Computed values

| Compound | Symmetry | System | Theory | Remark | Highest Γ-point phonon frequency [1/cm] | experiment |
|---|---|---|---|---|---|---|
| BiN2F5 | Immm | - | PET-OMAD-S+D3(BJ) (machine-learned potential) | without LO-TO splitting | 2382 | - |
| Ni2YCa | P4/mmm | fixed CaYPt2 cell | HSE06 | without LO-TO splitting | 191 | - |
| magnesium sesquicarbide | C2/m | - | PBEsol | without LO-TO splitting | 1720 | - |
| Cd6TeS5 | Cm | - | HSE06+D3(BJ) | without LO-TO splitting | 330 | - |
| CsClF2 | R-3m | - | PBEsol | without LO-TO splitting | 454 | - |
| Al3Rh2Ni | P-3m1 | - | PBEsol | without LO-TO splitting | 333 | - |
| Ga4Te3Se | Pm | +1.5% shear strain between [100] and [010] | HSE06+D3(BJ) | without LO-TO splitting | 301 | - |
| ZrPdSn | F-43m | +1% biaxial strain in the (111) plane | PBEsol | without LO-TO splitting | 200 | - |
| W5Ti3 | P-4m2 | - | PET-MAD-S 1.6 (machine-learned potential) | without LO-TO splitting | 308 | - |
| Pb2Sn2CGe3 | Pmm2 | - | PBEsol | without LO-TO splitting | 392 | - |
| SnGe2S6 | C2/c | - | r2SCAN | without LO-TO splitting | 422 | - |
| In2ScYN4 | P2/m | - | r2SCAN | without LO-TO splitting | 607 | - |
| NbS2 | R-3m | -1.5% biaxial strain in the (0001) plane | LDA | without LO-TO splitting | 418 | unstrained NbS2 (3-layer polytype, R3m): highest zone-centre phonon = 450 cm⁻¹ (Raman spectroscopy) |
| Cs2ThCl4IBr | Cm | - | PBEsol | without LO-TO splitting | 283 | - |
| In3AlMg2O8 | R-3m | fixed Mg2AlGa3O8 cell | PBEsol | without LO-TO splitting | 771 | - |
| PbMnAg2Te4 | I-42m | - | r2SCAN | without LO-TO splitting | 203 | - |